First-principles data

potassium fluorotitanate(10-10) surface (space group P-3m1), 9.9 Å thick | PBEsol | specific surface energy 0.19 J/m2
Cd2HgF6 (space group P-3m1), In_Cd, sublattice concentration 1/8 | PET-OMat-S (machine-learned potential) | energy of substitution -0.94 eV
vacancy-ordered double perovskite cesium hexachlorotungstate(IV), (1 1 0) face, 3.6 Å thick | r2SCAN | electron work function 4.01 eV
TaWSi4 (space group C2/m), V_W^×, 36 atoms/cell | r2SCAN | mean outward displacement of first-shell atoms from the defect site -0.042 angstrom | maximum change in position of a host atom 0.095 angstrom
CdBe4Au3 (space group R3), Zn substituting for Be (13-fold site), 25% Zn | r2SCAN | electronic DOS in a window of about ±0.4 eV centered on the Fermi energy 0.209 states/eV per atom
lithium chromate(V) (space group Pmn2_1), V_Li^× (site 2 of 2), vs. pure elements, 32 atoms/cell | PBEsol | E_form 2.57 eV
ordered Ge1.5Si1.5N4 (space group Cc), Ga_Ge (site 1 of 3), sublattice concentration 1/6 | HSE03 (remark: doubtful) | total spin magnetic moment of the cell 0.000 Bohr magnetons | maximum local spin moment 0.213 Bohr magnetons
L12 AuAg3(1 1 1) surface (space group Pm-3m), 7.2 Å thick | PBE | specific surface energy 0.80 J/m2
Hf2ZrSe4Te2 (space group P3m1), I_Se (site 4 of 4), sublattice concentration 1/16 | r2SCAN+D3(BJ) | electronic DOS in a window of about ±0.4 eV centered on the Fermi energy 0.272 states/eV per atom
rocksalt table salt | PBE0@PBE | calculated minimum vertical band gap 7.299 eV; vs experimental value: band gap 8.8 eV (cubic)
Hg3AsSe4I (space group P6_3mc), 2D form, number of layers: 1 | HSE06@PBE (remark: doubtful) | ionization potential (IP) 6.26 eV
MgGeN2 (space group P3m1), (11-20) surface, 9.6 Å film | r2SCAN | calculated band gap 1.14 eV; vs experimental value: MgGeN2 (Pna21): band gap 4.28 eV (film, optical transmittance)
SmScIr4 (space group F-43m) | PBEsol | maximum local spin moment 5.266 Bohr magnetons
Al3AsSb2(0 1 0) surface (space group Imm2), 12.7 Å thick | PBE+D3 | calculated band gap 0.72 eV
ordered Cd0.5Zn0.5S(11-20) surface (space group R3m), 7.9 Å thick | HSE06@PBE | ionization potential (IP) 6.78 eV
bismuth telluride iodide, Si_Bi in a sheet, with 25% silicon and +0.75% equibiaxial strain in the sheet plane | PBE+D3(BJ) | total spin magnetic moment of the cell 1 Bohr magnetons | maximum local spin moment 0.405 Bohr magnetons